Calculated properties

tetragonal Mg2SnSiAs4 (space group I-4), (100) biaxial strain, ε = +1% by GLLB-SC => electron effective mass 0.14 m_e
BaSr2CaZr2Ti2O12 (space group R3m) by r²SCAN+rVV10 => electron effective mass 0.98 m_e
GdCoGe3 (space group Cmmm) by DFT (PBEsol) => bulk modulus 109 GPa
Fe4IrNiGe2 (space group P-4m2) by rVV10 => density of states within about 0.2 eV of the Fermi level 0.666 states/eV per atom, spin polarisation near the Fermi level -42.71 %, largest spin moment on one atom 2.588 μB
orthorhombic La2NiO4 (space group Cmce), at 10 gigapascals by N12 => magnetic moment 0.07 μB/atom
Cd3Zn2STe4 (space group Cm), at 2 GPa by HSE06 hybrid DFT => electron effective mass 0.12 m_e
triclinic AlGa4NP4 (space group P1), (001) biaxial strain, ε = -2.4% by PET-OMAD-S (machine-learned potential) => energy relative to the unstrained cell 11.35 meV/atom, mean in-plane stress, positive in tension -4.304 GPa
orthorhombic CaPb2Te3 (space group Immm) by MACE-MPA-0 (machine-learned potential) => shear modulus (Hill average) 21.52 GPa, Young's modulus (Hill average) 54.05 GPa, Poisson's ratio (Hill average) 0.256, longitudinal speed of sound in a polycrystal 3.137 km/s, transverse speed of sound in a polycrystal 1.798 km/s, elastic Debye temperature 182.1 K
tetragonal Pb2NiO3F (space group P4/nmm) by DFT (PBEsol) => magnetic moment 0.02 μB/atom
rhombohedral Y6WO12 (space group R-3) by TASK => computed smallest direct gap 4.118 eV
rhombohedral KAl2TaO6 (space group R-3) by BEEF-vdW => electron effective mass 1.41 m_e
BaAuCdGe2 (space group I-4m2) by r2SCAN meta-GGA => volume 23.7 Å³/atom
triclinic C5H9NO3S (space group P1), at 3 gigapascals by rVV10 (remark: without LO-TO splitting) => highest zone-center phonon 3321 cm-1 [observed: C5H9NO3S (P1) at ambient pressure: highest zone-centre phonon 3390 cm⁻¹ (FTIR)]
trigonal Mg2CdZnS4 (space group P3m1), (0001) biaxial strain, ε = -1.2% by r2SCAN meta-GGA => volume 22.2 Å³/atom
cubic Al (space group Im-3m), at 2.5 gigapascals by r2SCAN meta-GGA => volume 15.7 Å³/atom [observed: Al (Fm-3m) at ambient pressure: volume 16.60 Å³/atom (diffraction)]
trigonal RuTi2O6 (space group P312) by HSE03 => largest spin moment on one atom 1.440 μB
monoclinic Cu4ScInAl2S4Se4 (space group C2), (100) biaxial strain, ε = +1% by DFT (PBEsol) => volume 21.0 Å³/atom
orthorhombic BaCr2O4 (space group Imma) by r2SCAN meta-GGA (remark: not the ground state) => volume 13.3 Å³/atom [observed: BaCr2O4 (Pmmn): volume 13.37 Å³/atom (diffraction)]
orthorhombic C5BCl2MnO5 (space group Fdd2) by HSE06+D3 => volume 17.6 Å³/atom [observed: volume 17.30 Å³/atom (173 K, diffraction)]
tetragonal Ga4P3Bi (space group I-42m) by r²SCAN+D4 (remark: doubtful: it includes the strain energy of another functional's geometry) => formation energy -0.32 eV/atom
monoclinic Ca2NbN3 (space group C2/c), (010) biaxial strain, ε = -3% by r2SCAN meta-GGA => hole mass (harmonic mean over directions) 1.571 m_e, energy relative to the unstrained cell 15.57 meV/atom, mean in-plane stress, positive in tension -5.074 GPa
rhombohedral In3Al4As4Bi3 (space group R3m), at 1 gigapascals by r2SCAN meta-GGA => change in volume -1.811 %
tetragonal Ti4WCu3 (space group P4/mmm), (100) biaxial strain, ε = -3% by CHGNet 0.3.0 (machine-learned potential) => volume 14.7 Å³/atom
trigonal BaSrIn2Sb2 (space group P-3m1) by PET-MAD-S 1.6 (machine-learned potential) => volume 34.8 Å³/atom